Simulation summary

With r²SCAN+rVV10, we obtain for C24H22Cl2N4O6 [P-1] an average volume per atom of 9.4 Å³ per atom.

With DFT-r2SCAN, we obtain for BaCu2Ge2O7 [Pnma] an average volume per atom of 13.9 Å³ per atom. In the lab, BaCu2Ge2O7 (Pnma) shows a volume of 13.83 Å³/atom (diffraction).

With DFT-r2SCAN, we obtain for BaCu2Al [R-3m] an average volume per atom of 23.0 Å³ per atom.

With r²SCAN+rVV10, we obtain for Ga2Sn2Se5 [Pna21] an average volume per atom of 26.6 Å³ per atom.

With r²SCAN+rVV10, we obtain for BaTbAgTe3 [Cmcm] an average volume per atom of 32.1 Å³ per atom.

Calculations on FeRuRh2Ir4 [P4/mmm] with DFT-r2SCAN yield an average volume per atom of 13.8 Å³ per atom.

Calculations on Sr2BrClF2 [P4mm] with DFT-r2SCAN yield an average volume per atom of 20.9 Å³ per atom.

With r²SCAN+U, we obtain for NaCu2UI8 [P-1] an average volume per atom of 39.4 Å³ per atom.

With DFT-r2SCAN, we obtain for YScIr2Ga4 [Amm2] an average volume per atom of 17.5 Å³ per atom.

Calculations on Ba2AgAuBi2 [P-6m2] with r²SCAN+rVV10 yield an average volume per atom of 32.5 Å³ per atom.

Calculations on VCr2Ru [F-43m] with DFT-r2SCAN yield an average volume per atom of 13.3 Å³ per atom.

With r²SCAN+rVV10, we obtain for manganese tetrathiomolybdate [P-6m2] an average volume per atom of 17.8 Å³ per atom.

Calculations on Sr4CaPd2 [Ima2] with DFT-r2SCAN yield an average volume per atom of 38.4 Å³ per atom.

With DFT-r2SCAN, we obtain for SrScHfPt2 [I-4m2] an average volume per atom of 23.3 Å³ per atom.

Calculations on Ti5Mn4Pd [P4/mmm] with DFT-r2SCAN yield an average volume per atom of 13.9 Å³ per atom.

With DFT-r2SCAN, we obtain for FePt12Ga3 [P4/mmm] an average volume per atom of 14.9 Å³ per atom.

Calculations on Ag2Au3 [P-1] with DFT-r2SCAN yield an average volume per atom of 17.4 Å³ per atom.

Calculations on Li3Y2PaTe6 [C2/m] with r²SCAN+rVV10 yield an average volume per atom of 28.6 Å³ per atom.

With r²SCAN+U, we obtain for LiMnGaF6 [P-31c] an average volume per atom of 11.1 Å³ per atom.

Calculations on ZnGa2Te2S2 [C2] with r²SCAN+rVV10 yield an average volume per atom of 25.4 Å³ per atom.

Calculations on BaMg9In3 [C2/m] with DFT-r2SCAN yield an average volume per atom of 24.9 Å³ per atom.

With r²SCAN+rVV10, we obtain for Rb2AuAs [Cmcm] an average volume per atom of 31.8 Å³ per atom.

Calculations on Mg6Au5In [Immm] with DFT-r2SCAN yield an average volume per atom of 18.2 Å³ per atom.

Calculations on SrCo3P2 [C2/m] with DFT-r2SCAN yield an average volume per atom of 14.7 Å³ per atom.

With r²SCAN+rVV10, we obtain for C6H16Br6N4O4Re [P-1] an average volume per atom of 12.6 Å³ per atom. In experiments on C6H16Br6N4O4Re (P-1), the volume is 13.01 Å³/atom (120 K, diffraction).

Calculations on Sr10In2N3 [C2/m] with r²SCAN+rVV10 yield an average volume per atom of 30.7 Å³ per atom.

With DFT-r2SCAN, we obtain for MgInSn2 [P4/mmm] an average volume per atom of 25.4 Å³ per atom.

Calculations on Sc5SbSe4 [Immm] with DFT-r2SCAN yield an average volume per atom of 21.4 Å³ per atom.

With DFT-r2SCAN, we obtain for Ca4PtAg [P4/mmm] an average volume per atom of 30.2 Å³ per atom.

Calculations on Pt15Zn4Sb [P4/mmm] with DFT-r2SCAN yield an average volume per atom of 15.1 Å³ per atom.

Calculations on Rb3Bi3USe8 [R-3m] with r²SCAN+rVV10 yield an average volume per atom of 33.4 Å³ per atom.

With DFT-r2SCAN, we obtain for La2Rh3PdIn2 [P3m1] an average volume per atom of 21.3 Å³ per atom.